First-principles data

| Crystal | Space group | Case | Method | Remark | Result | measured |
|---|---|---|---|---|---|---|
| VTeSe₄ | C2/m, no. 12 | free-standing 2D crystal, 4 layers thick | rVV10 | - | cleavage energy 0.42 J/m² | - |
| LaNiRhSn2 | P4/nmm | - | r2SCAN | - | lattice constant a 4.451 Å; lattice constant c 10.53 Å; density 8.560 g/cm³; mean distance to the nearest neighbour 2.731 Å; shortest distance between two atoms 2.527 Å | - |
| Cu2CoGeS4 | I-42m | Ga substituting for Ge, 1 in 4 | PBEsol+DMFT | not the ground state | largest lasting moment of a d shell in the paramagnet 2.807 μB; largest instantaneous moment of a d shell 2.869 μB | - |
| Au₇AgGa₂Sb₂ | I4/mmm, no. 139 | neutral interstitial carbon, periodic cell with 24 atoms | HSE06 | - | density of states within about 0.4 eV of the Fermi level 0.310 states/eV per atom | - |
| C54-TiSi₂ | - | palladium substitutional on silicon, 1-in-24 replacement | HSE06 | - | density of states within about 0.4 eV of the Fermi level 0.339 states/eV per atom | - |
| LaNbO₄ | I4₁/a, no. 88 | arsenic substitutional on niobium, 12.5% As doping | HSE06 | - | calculated widest gap near the Fermi level 5.876 eV; calculated gap between filled and empty levels 5.876 eV | undoped LaNbO4 (monoclinic fergusonite, C2/c): band gap 4.35 eV (powder, UV-vis diffuse reflectance) |
| Hf₅Fe₄Al | P4/mmm, no. 123 | - | HSE06 | doubtful: it includes the strain energy of another functional's geometry | formation energy 0.01 eV per atom | - |
| VAu₈ | I4/mmm, no. 139 | (1 1 0) surface, 12.3 Å thick film | PBEsol | not the ground state | density of states within about 0.2 eV of the Fermi level 0.706 states/eV per atom; spin polarisation near the Fermi level 46.42 %; largest spin moment on one atom 2.263 μB | - |
| SiSe₂ | Ibam, no. 72 | tin substitutional on silicon, 10% Sn doping | HSE06+D3 | - | calculated widest gap near the Fermi level 2.702 eV; calculated gap between filled and empty levels 2.702 eV | undoped SiSe2 (phase not stated): band gap 2.4 eV |
| MnFe₂CoPt₂ | P4mm, no. 99 | (1 1 0) surface, 5.6 Å thick film | rMS-RPBEl | doubtful: it includes the strain energy of another functional's geometry | surface energy 1.99 J/m² | - |
| SrZrO₃ | C2/m, no. 12 | neutral native zirconium interstitial, periodic cell with 40 atoms | optB88-vdW | doubtful: the moment doesn't fit the electron count, so bands are partly filled on this k-mesh | calculated widest gap near the Fermi level 2.135 eV; calculated gap between filled and empty levels 0.000 eV | - |
| Mg₂Cd₃SeTe₄ | R3m, no. 160 | (112̄0) surface, 9.0 Å thick film | HSE12 | - | electron affinity 3.51 eV | - |
| Ir2CuZn | P4mm | (110) surface, 5.7 Å film | PBEsol | - | work function 5.11 eV | - |
| TiAl5 | C2/m | - | EAM (force field) | - | volume 16.6 Å³ per atom | - |
| Li₂PdZnO₄ | P2/m, no. 10 | - | vdW-DF | - | shear modulus (Hill average) 52.69 GPa; Young's modulus (Hill average) 135.6 GPa; Poisson's ratio (Hill average) 0.286; longitudinal speed of sound in a polycrystal 5.867 km/s; transverse speed of sound in a polycrystal 3.209 km/s; elastic Debye temperature 492.4 K | - |
| TaAs | I4₁md, no. 109 | hafnium substitutional on tantalum, 1-in-18 replacement | HSE06 | - | calculated gap between filled and empty levels 0.000 eV | - |
| Ti₄Al | C2/c, no. 15 | thallium substitutional on aluminum, 1-in-6 replacement | HISS | doubtful: the average over energy may be far from the value at the Fermi level itself, and can even change the other way | density of states within about 0.4 eV of the Fermi level 0.685 states/eV per atom | - |
| L12 TiPt₃ | - | magnesium substitutional on titanium, 1-in-8 replacement | MACE-MPA-0 (machine-learned potential) | - | substitution energy 0.30 eV | - |
| PtBi₂Se | R3̄m, no. 166 | chlorine substitutional on selenium, 1-in-7 replacement | r²SCAN+SOC | - | density of states within about 0.4 eV of the Fermi level 0.506 states/eV per atom | - |
| TiAl3-type TaPd₃ | - | indium substitutional on palladium (site 1 of 2), 1-in-27 replacement | r2SCAN | - | density of states within about 0.4 eV of the Fermi level 0.386 states/eV per atom | - |
| Rh₂AgZn₃ | P4/mmm, no. 123 | neutral silver-on-rhodium antisite defect, 24-site supercell, all Δμ = 0 relative to the elemental phases | MACE-MPA-0 (machine-learned potential) | - | formation energy 0.69 eV | - |
| Al₄N₃P | P3m1, no. 156 | (112̄0) surface, 8.2 Å thick film | optB88-vdW | doubtful: it includes the strain energy of another functional's geometry | surface energy 1.07 J/m² | - |
| W₉Sn₂Pt₁₆ | Immm, no. 71 | near configuration | r2SCAN | doubtful | interaction energy of the pair (negative for attraction) -0.238 eV | - |
| Cr₂Ti₄TaNbN₈ | C2/m, no. 12 | - | r2SCAN | - | formation energy -1.44 eV per atom | - |